First-principles data

With GGA-PBEsol, we obtain for ZrIr [Pmma, #51] a DOS within ~0.4 eV of EF of 0.711 states/eV per atom. Calculations on AgZnNbO4 [I-4] (-0.75% biaxial strain in the (001) plane) with GGA-PBEsol yield a conduction-band effective mass of 0.61 mₑ. With HSE06+D3(BJ), we obtain for Zr2Pt2Se5Te3 [P3m1, #156] (-2.4% (0001) biaxial strain) a DOS within ~0.4 eV of EF of 0.182 states/eV per atom. With LDA, we obtain for CdSb2 [I4122, #98] a calculated band gap of 0.0 eV. With r²SCAN+D3(BJ), we obtain for C9H7Sb3 [P-1, #2] (remark: doubtful: it includes the strain energy of another functional's geometry) a formation energy per atom of 0.4 eV atom⁻¹. With rev-vdW-DF2, we obtain for C22H12N2O2S [P-1] (at 2 GPa) (remark: doubtful) a conduction-band effective mass of 4.17 mₑ. Calculations on Mn3Co3Pt2Ni2 [P4mm, #99] with r²SCAN yield a net magnetization of 1.6 μ_B/atom. Calculations on Ga4Sb4P5As3 [Pmm2, #25] with r²SCAN yield an atomic volume of 22 Å³/atom. Calculations on AgGaSO [Pc, #7] (P1-ordered, unlike-pair fraction 50%) with r²SCAN yield a volumetric mass density of 5.449 g/cc, an avg. NN distance rNN of 2.083 Å, an a of 6.092 Å, a b lattice parameter of 7.669 Å, a lattice parameter c of 5.955 Å and a conventional unit cell angle β of 98.64 degrees. With B1WC, we obtain for Ba2BiNbO6 [R3, #146] a calculated lowest direct band-gap energy E_dir of 4.016 eV. Experimentally, Ba2BiNbO6 (double perovskite, R-3) has a smallest direct gap of 3.24 eV (film, UV-vis transmission and reflection). With WC, we obtain for CuAu-type CuGaS2 an atomic volume of 19 Å³/atom. When CuGaS2 (I-42d) is measured, the volume is 18.75 Å³/atom (diffraction). Calculations on CdFe2O4 [Imma, #74] with r²SCAN yield a S-wave velocity of the polycrystalline material of 3.228 km/s and a Debye temperature from elastic constants of 476.9 K.